Calculated properties

Within PBEsol0, Sb_Te (site 2 of 3) in Cd₃HgSTe₃ in Pm (1 out of 12) is found to have a total spin moment per cell of 1 μ_B and a largest on-site spin moment of 0.172 μ_B.

InP₃O₉ in Cc was studied in PBE+D3 (remark: doubtful), where its harmonic average of the effective mass of holes over crystal directions equals 3.362 m₀.

Within optB88-vdW, a film with its surfaces parallel to the (110) planes of HfCo (film thickness ~9 Å) is found to have a workfunction of 4.17 eV.

V_Te⁰ in rock-salt SnTe (Te-rich environment, 32 atoms per supercell) was studied in DFT-PBE, where its defect formation energy equals 1.86 eV.

Cd₂ZnCl₆ in C2/m was studied in PBE+D3(BJ), where its average interlayer spacing equals 5.857 angstrom.

Within PET-OMat-S+D3(BJ) (machine-learned potential), Hf₄CP₄ in I4/mmm (remark: doubtful: the cell is unstable against strain in DFT) is found to have a C44 of 2.69 GPa and a Poisson's ratio (Voigt–Reuss–Hill average) of 0.428.

Measurements on ZrTiO4 (alloy, Pbcn) find a band gap of 3.65 eV (diffuse reflectance at room temperature). Within DFT (LDA), ZrTiO₄ in Pmc2₁ is found to have a theoretical band gap E_g of 2.74 eV.

Within SevenNet-0+D3(BJ) (machine-learned potential), Cu₂WP₂Cl₂ in Fmm2 is found to have an E_form of -0.07 eV per atom.

the rock-salt MgS(001) surface (d_slab = 12.9 Å) was studied in MS2, where its VBM depth below vacuum equals 5.68 eV.

Within DFT-PBEsol, the TaP(112̄0) surface in P6̄m2 (d_slab = 8.2 Å) is found to have a surface energy of 2.84 J/m².

Within DFT-r2SCAN, the GeSnSSe(112̄0) surface in R3m (d_slab = 4.0 Å) is found to have a mean distance to the closest neighbouring atom of 2.544 angstrom, a z_max − z_min of the slab's atomic positions of 2.096 angstrom and a minimum interatomic distance of 2.533 angstrom.

Within DFT-PBE, the (001) surface of vaesite (NiS₂) (d_slab = 11.0 Å) is found to have a DOS within ~0.2 eV of E_F of 0.700 states/eV per atom.